Computed values

Cl2N2NbW in Cm, monoclinic | PBE+D3(BJ) | unit-cell parameter a 11.16 Å | b 3.076 Å | cell length c 5.334 Å | ρ_calc 6.897 g/cm^3 | average nearest-neighbor distance 2.183 Å | angle between the a and c axes of the conventional cell 98.94 degrees
C3NbSi2 in I-4m2, tetragonal, Ta dopant on a Nb site, substitution level 1/5 | DFT (PBEsol) | unit-cell parameter a 3.161 Å | cell length c 13.91 Å | average nearest-neighbor distance at the 4-coordinate dopant site 2.066 Å | ΔV_atom/V_atom 0.020 %
barium titanate (BaTiO3) in P4mm, tetragonal, F dopant on an O site (5-fold site), biaxial ε∥ = -2.4% on (001), doping level 1/18 | DFT (PBE) | unit-cell parameter a 3.900 Å | cell length c 4.253 Å | average distance from the dopant site to its nearest neighbor 2.354 Å | ΔV_atom/V_atom -5.255 %
ordered AlTe0.5Se0.5, isolated sheet | DFT (PBEsol) | unit-cell parameter a 3.891 Å | average nearest-neighbor distance 2.550 Å | thickness t measured between outermost atomic centres 5.033 Å | average bond length from Te to its 3 closest atoms 2.631 Å
Ge3Si8Sn in P1, triclinic, In dopant on a Si site (site 2 of 8), substitution level 1/16 | DFT (r2SCAN) | unit-cell parameter a 3.924 Å | b 6.562 Å | cell length c 10.57 Å | average nearest-neighbor distance at the 4-coordinate dopant site 2.564 Å | ΔV_atom/V_atom 2.260 %
In4P3As in Amm2 | DFT (PBE) | unit-cell parameter a 4.246 Å | b 8.489 Å | cell length c 12.00 Å
ordered Zr0.5Ti0.5O2 in I-4m2, tetragonal, Sc dopant on a Ti site, biaxial ε∥ = -1% on (001), doping level 1/5 | DFT (PBEsol) | unit-cell parameter a 3.848 Å | cell length c 10.38 Å | average nearest-neighbor distance at the 6-coordinate dopant site 2.071 Å | ΔV_atom/V_atom 1.282 %
germanium disulfide (GeS2) in C2/m, monoclinic, Al dopant on a Ge site, substitution level 1/12 | r2SCAN+D3(BJ) | unit-cell parameter a 10.78 Å | b 5.849 Å | cell length c 5.806 Å | average nearest-neighbor distance at the 4-coordinate dopant site 2.256 Å | ΔV_atom/V_atom -0.561 %
ordered Ge0.4Si0.6 in P-1, triclinic, Sb dopant on a Ge site (next to 2 Ge and 2 Si), substitution level 1/16 | DFT (r2SCAN) | unit-cell parameter a 3.910 Å | b 5.553 Å | cell length c 10.37 Å | average nearest-neighbor distance at the 4-coordinate dopant site 2.608 Å | ΔV_atom/V_atom 0.928 %
silver subfluoride (Ag2F) in P-3m1, Na substituting for Ag, 5.56% Na | DFT (r2SCAN) | unit-cell parameter a 3.008 Å | cell length c 5.708 Å | average nearest-neighbor distance at the 3-coordinate dopant site 2.143 Å | ΔV_atom/V_atom 0.557 %
Al4CuIr in R-3m, rhombohedral | DFT (r2SCAN) | unit-cell parameter a 4.097 Å | cell length c 20.23 Å
yttrium antimonide (YSb) in Immm, orthorhombic | DFT (PBEsol) | unit-cell parameter a 4.326 Å | b 4.328 Å | cell length c 6.118 Å | ρ_calc 6.108 g/cm^3 | average nearest-neighbor distance 3.059 Å | average bond length from Sb to its 6 closest atoms 3.059 Å [measured: YSb (Fm-3m): density 5.97 g/cm³ (298 K)]
CuO2Sn in P4mm, tetragonal | PBE+D3(BJ) | unit-cell parameter a 3.861 Å | cell length c 4.036 Å
CGe6Si in P3m1, trigonal, B dopant on a Ge site (site 3 of 6), substitution level 1/24 | DFT (PBEsol) | unit-cell parameter a 3.747 Å | cell length c 12.46 Å | average nearest-neighbor distance at the 4-coordinate dopant site 2.091 Å | ΔV_atom/V_atom -3.655 %
1T-niobium disulfide in P-3m1, trigonal, ε_biaxial = +1%, strain plane (0001) | PBE+D3(BJ) | unit-cell parameter a 3.350 Å | cell length c 5.700 Å [measured: NbS2 (P-3m1): a = 3.42, c = 5.938 Å (film, 293 K, synchrotron powder XRD)]
CaGaGe in P63/mmc, hexagonal | DFT (PBEsol) | unit-cell parameter a 4.221 Å | cell length c 16.86 Å [measured: a = 4.225, c = 17.315 Å (diffraction)]
Fe5Co in P-3m1, Cu substituting for Fe (site 3 of 3), under -0.8% of biaxial strain in the (0001) plane ({111} on the underlying cubic axes), 20% Cu | DFT (PBE) | unit-cell parameter a 2.466 Å | cell length c 12.81 Å | average nearest-neighbor distance at the 12-coordinate dopant site 2.530 Å
Ba3Nb2O9Sr in P-3m1, trigonal, Mo dopant on a Nb site, substitution level 1/4 | DFT (PBE) | unit-cell parameter a 5.985 Å | cell length c 7.715 Å | average nearest-neighbor distance at the 3-coordinate dopant site 1.887 Å | ΔV_atom/V_atom -0.896 %
KNa2BN2 in I4/mmm, Pb substituting for Na, 1 in 10 | DFT (r2SCAN) | unit-cell parameter a 4.337 Å | cell length c 10.07 Å | average nearest-neighbor distance at the 4-coordinate dopant site 2.706 Å | ΔV_atom/V_atom 4.360 %
ordered In1.5Ga0.5O3 in R3, rhombohedral, Al dopant on a Ga site, substitution level 1/4 | DFT (PBE) | unit-cell parameter a 5.439 Å | cell length c 14.40 Å | average nearest-neighbor distance at the 6-coordinate dopant site 1.983 Å | ΔV_atom/V_atom -0.872 %
α-gallium oxide in R-3c, rhombohedral, Cd dopant on a Ga site, with 25% cadmium | DFT (PBEsol) | unit-cell parameter a 5.160 Å | cell length c 13.77 Å | average nearest-neighbor distance at the 6-coordinate dopant site 2.252 Å | ΔV_atom/V_atom 8.685 %
C2HfSi in P3m1, trigonal, As dopant on a C site (next to 1 Si), substitution level 1/16 | DFT (r2SCAN) | unit-cell parameter a 3.345 Å | cell length c 11.23 Å | average distance from the dopant site to its nearest neighbor 2.219 Å | ΔV_atom/V_atom 3.992 %
ordered Ga0.4Al0.6P in Cm, monoclinic, Zn dopant on an Al site (site 1 of 3), with 16.7% zinc | DFT (r2SCAN) (remark: doubtful: the k-mesh, or the interpolation on it, may be too coarse) | unit-cell parameter a 12.79 Å | b 3.847 Å | cell length c 9.463 Å
Au3Cu, slab cut parallel to the (111) plane, around 9 Å in thickness | DFT (PBEsol) | unit-cell parameter a 5.619 Å | average nearest-neighbor distance 2.747 Å | thickness t measured between outermost atomic centres 6.925 Å
In2Al2SbAs3 in R3m, Pb substituting for Al (next to 1 As and 3 Sb), 1 in 8 | DFT (PBEsol) | unit-cell parameter a 4.281 Å | cell length c 41.99 Å | average nearest-neighbor distance at the 4-coordinate dopant site 2.827 Å | ΔV_atom/V_atom 2.371 %
HfZr3CN3 in Amm2, Ti substituting for Hf, 1 in 4 | DFT (PBEsol) | unit-cell parameter a 3.220 Å | b 6.443 Å | cell length c 9.118 Å | average nearest-neighbor distance at the 6-coordinate dopant site 2.235 Å | ΔV_atom/V_atom -0.940 %
ordered In0.5Al0.5N in P3m1, trigonal | DFT (r2SCAN) | unit-cell parameter a 3.316 Å | cell length c 10.87 Å
TiMo3C2N2 in P-3m1 | DFT-LDA | unit-cell parameter a 2.851 Å | cell length c 11.08 Å | ρ_calc 8.252 g/cm^3 | average nearest-neighbor distance 2.142 Å | shortest interatomic distance 2.134 Å
CoCuPt2 in Pmmm, orthorhombic | DFT (PBEsol) | unit-cell parameter a 2.707 Å | b 3.584 Å | cell length c 5.411 Å
NaLiTaNbO6 in R3, Ca substituting for Na, 1 in 4 | DFT (PBE) | unit-cell parameter a 5.423 Å | cell length c 13.86 Å | average nearest-neighbor distance at the 6-coordinate dopant site 2.444 Å | ΔV_atom/V_atom 0.729 %
CdO in F-43m | DFT (r2SCAN) | unit-cell parameter a 5.094 Å
perovskite cesium cadmium fluoride | DFT (r2SCAN) | unit-cell parameter a 4.488 Å | ρ_calc 5.555 g/cm^3 | average nearest-neighbor distance 2.430 Å | average bond length from Cd to its 6 closest atoms 2.244 Å [measured: a = 4.465 Å (295 K, X-ray diffraction), density 5.639 g/cm³ (perovskite (cubic), 298 K, X-ray)]